DFT results

## α-quartz SiO2 in P3121
PBE+D3(BJ) results
G_VRH: 42.50 GPa
polycrystalline Young's modulus (Hill): 96.48 GPa
second-order elastic constant C11: 86.04 GPa
second-order elastic constant C12: 18.22 GPa
second-order elastic constant C13: 19.40 GPa
measured: shear modulus = 44.3 GPa (295 K, Voigt-Reuss-Hill average of measured elastic constants), Young's modulus = 76 GPa (quartz, single crystal, whisker, along whisker axis), C11 = 85.1 GPa (α-quartz, single crystal), C12 = 6.72 GPa (α-quartz, single crystal, 298 K, isothermal, constant electric field), C13 = 11.9 GPa (quartz, single crystal, 293 K)

## ZnO in F-43m
DFT-PBEsol results
G_VRH: 39.56 GPa
polycrystalline Young's modulus (Hill): 108.8 GPa
second-order elastic constant C11: 170.6 GPa
second-order elastic constant C12: 132.4 GPa
second-order elastic constant C44: 64.16 GPa
measured: ZnO (P63mc): shear modulus = 44.2 GPa, Young's modulus = 123 GPa

## ordered Si0.5Ge0.5 in No. 156
GFN1-xTB (tight binding) results
G_VRH: 39.93 GPa
polycrystalline Young's modulus (Hill): 102.2 GPa
second-order elastic constant C11: 136.8 GPa
second-order elastic constant C12: 51.55 GPa
second-order elastic constant C13: 43.95 GPa

## zirconium tungsten carbide (Zr2WC3) in No. 139
MACE-MPA-0 (machine-learned potential) results
G_VRH: 200.3 GPa
polycrystalline Young's modulus (Hill): 495.9 GPa
second-order elastic constant C11: 571.8 GPa
second-order elastic constant C12: 215.2 GPa
second-order elastic constant C13: 153.0 GPa
second-order elastic constant C33: 653.9 GPa

## manganese iron antimonide (MnFeSb) in No. 129
PET-OMat-S (machine-learned potential) results
G_VRH: 35.43 GPa
polycrystalline Young's modulus (Hill): 93.51 GPa
second-order elastic constant C11: 146.7 GPa
second-order elastic constant C12: 40.22 GPa
second-order elastic constant C13: 63.95 GPa
second-order elastic constant C33: 152.0 GPa

## Mo2SSe3 in P-3m1
GFN1-xTB (tight binding) results
remark: doubtful: it relaxed to a cell whose proportions differ from the given one's by over 8%
G_VRH: 21.23 GPa
polycrystalline Young's modulus (Hill): 55.08 GPa
second-order elastic constant C11: 130.3 GPa
second-order elastic constant C12: 32.19 GPa
second-order elastic constant C13: 8.54 GPa

## Ni3Ag in Cmmm
MACE-MPA-0 (machine-learned potential) results
G_VRH: 67.24 GPa
polycrystalline Young's modulus (Hill): 176.9 GPa
ν_VRH: 0.316
polycrystalline longitudinal elastic wave velocity vl: 5.172 km s⁻¹
transverse acoustic velocity vT in polycrystalline form: 2.685 km s⁻¹
elastic-constant Debye temperature TD: 384.1 K

## cubic perovskite PbHfO3
PET-MAD-S 1.6 (machine-learned potential) results
G_VRH: 87.60 GPa
polycrystalline Young's modulus (Hill): 225.7 GPa
second-order elastic constant C11: 337.7 GPa
second-order elastic constant C12: 97.24 GPa
second-order elastic constant C44: 70.71 GPa

## ordered Ge0.7Si0.3 in No. 160
SevenNet-l3i5 (machine-learned potential) results
G_VRH: 34.03 GPa
polycrystalline Young's modulus (Hill): 88.08 GPa
second-order elastic constant C11: 121.0 GPa
second-order elastic constant C12: 49.73 GPa
second-order elastic constant C13: 45.56 GPa
second-order elastic constant C33: 118.5 GPa

## diamond (C)
DFT-PBE results
G_VRH: 518.5 GPa
polycrystalline Young's modulus (Hill): 1113 GPa
second-order elastic constant C11: 1050 GPa
second-order elastic constant C12: 126.1 GPa
second-order elastic constant C44: 559.9 GPa
measured: shear modulus = 533.4 GPa (diamond, isotropic average), Young's modulus = 1140 GPa (diamond, indenter), C11 = 1076 GPa (diamond, single crystal, 298 K, adiabatic), C12 = 124.8 GPa (diamond, single crystal, 13C isotope (99.2%)), C44 = 576 GPa (cubic, single crystal)

## Ge2 Pb1 Si1 in No. 156
PET-OMat-S (machine-learned potential) results
G_VRH: 26.53 GPa
polycrystalline Young's modulus (Hill): 66.98 GPa
second-order elastic constant C11: 82.28 GPa
second-order elastic constant C12: 31.92 GPa
second-order elastic constant C13: 24.86 GPa
second-order elastic constant C33: 95.40 GPa

## N2 Si1 Zn1 in No. 160
PET-MAD-S 1.6 (machine-learned potential) results
G_VRH: 98.49 GPa
polycrystalline Young's modulus (Hill): 251.1 GPa
second-order elastic constant C11: 347.4 GPa
second-order elastic constant C12: 112.6 GPa
second-order elastic constant C13: 95.89 GPa
second-order elastic constant C33: 370.7 GPa

## SnGe5N8 in Pm
PET-OMat-S (machine-learned potential) results
G_VRH: 68.56 GPa
polycrystalline Young's modulus (Hill): 177.6 GPa
ν_VRH: 0.295
empirically predicted hardness HV: 10.35 GPa
polycrystalline longitudinal elastic wave velocity vl: 6.699 km s⁻¹
transverse acoustic velocity vT in polycrystalline form: 3.611 km s⁻¹

## ordered ZnS0.6Te0.4 in No. 119
PET-OMat-S (machine-learned potential) results
G_VRH: 27.13 GPa
polycrystalline Young's modulus (Hill): 70.09 GPa
second-order elastic constant C11: 101.8 GPa
second-order elastic constant C12: 24.34 GPa
second-order elastic constant C13: 44.32 GPa
second-order elastic constant C33: 75.94 GPa

## Ga1 Se1 Te1 Tl1 in No. 69
PET-OMAD-S (machine-learned potential) results
G_VRH: 12.34 GPa
polycrystalline Young's modulus (Hill): 32.11 GPa

## Hf5WN6 in P4/mmm
MACE-MPA-0 (machine-learned potential) results
G_VRH: 114.6 GPa
polycrystalline Young's modulus (Hill): 305.2 GPa
second-order elastic constant C11: 480.5 GPa
second-order elastic constant C12: 251.4 GPa
second-order elastic constant C13: 182.9 GPa
second-order elastic constant C33: 519.2 GPa

## Ag1 In1 S1 Te1 in No. 5, ordered C2 structure
MACE-MPA-0+D3(BJ) (machine-learned potential) results
G_VRH: 9.83 GPa
polycrystalline Young's modulus (Hill): 27.41 GPa
highest Gamma-point phonon wavenumber of the calculated cell: 285.0 cm-1
relative energy vs. I212121 ordering: 7.525 meV per atom
ν_VRH: 0.395
polycrystalline longitudinal elastic wave velocity vl: 3.186 km s⁻¹

## intermetallic MgPt2In3 in No. 160
PET-OMat-S (machine-learned potential) results
G_VRH: 20.01 GPa
polycrystalline Young's modulus (Hill): 55.62 GPa
second-order elastic constant C11: 111.9 GPa
second-order elastic constant C12: 70.71 GPa
second-order elastic constant C13: 70.15 GPa
second-order elastic constant C33: 111.0 GPa

## Co2PtNi in Pmmm
EAM (force field) results
G_VRH: 57.41 GPa
polycrystalline Young's modulus (Hill): 156.5 GPa
ν_VRH: 0.363
polycrystalline longitudinal elastic wave velocity vl: 4.517 km s⁻¹
transverse acoustic velocity vT in polycrystalline form: 2.093 km s⁻¹
elastic-constant Debye temperature TD: 308.5 K

## Cd6 S4 Se1 Te1 in No. 156
Stillinger-Weber (force field) results
G_VRH: 33.97 GPa
polycrystalline Young's modulus (Hill): 84.96 GPa
second-order elastic constant C11: 103.5 GPa
second-order elastic constant C12: 35.17 GPa
second-order elastic constant C13: 31.21 GPa
second-order elastic constant C33: 108.8 GPa

## O4 Si1 Zr1 in No. 216
PBE+U results
G_VRH: 20.20 GPa
polycrystalline Young's modulus (Hill): 56.88 GPa
second-order elastic constant C11: 120.5 GPa
second-order elastic constant C12: 93.85 GPa
second-order elastic constant C44: 26.70 GPa
measured: O4 Si1 Zr1 (zircon, I41/amd): shear modulus = 98.5 GPa (293 K, resonant ultrasound spectroscopy), Young's modulus = 226 GPa (ceramic, sintered product)

## barium zirconium tin oxide (Ba2ZrSnO6) in No. 123
rigid-ion Morse (force field) results
G_VRH: 99.08 GPa
polycrystalline Young's modulus (Hill): 248.2 GPa
second-order elastic constant C11: 324.8 GPa
second-order elastic constant C12: 88.76 GPa
second-order elastic constant C13: 90.33 GPa
second-order elastic constant C33: 314.9 GPa

## wurtzite InN in P63mc
DFT (r2SCAN) results
G_VRH: 56.98 GPa
polycrystalline Young's modulus (Hill): 150.4 GPa
second-order elastic constant C11: 223.3 GPa
second-order elastic constant C12: 109.4 GPa
second-order elastic constant C13: 90.29 GPa
second-order elastic constant C33: 228.5 GPa
measured: C12 = 104 GPa (wurtzite, 300 K); InN (P63mc): C11 = 225 GPa (film, grazing-incidence inelastic x-ray scattering), C13 = 108 GPa (film, grazing-incidence inelastic x-ray scattering), C33 = 265 GPa (film, grazing-incidence inelastic x-ray scattering)

## yttrium gallium aluminum nitride (YGaAl6N8) in No. 6
PET-OMAD-S (machine-learned potential) results
G_VRH: 74.91 GPa
polycrystalline Young's modulus (Hill): 196.5 GPa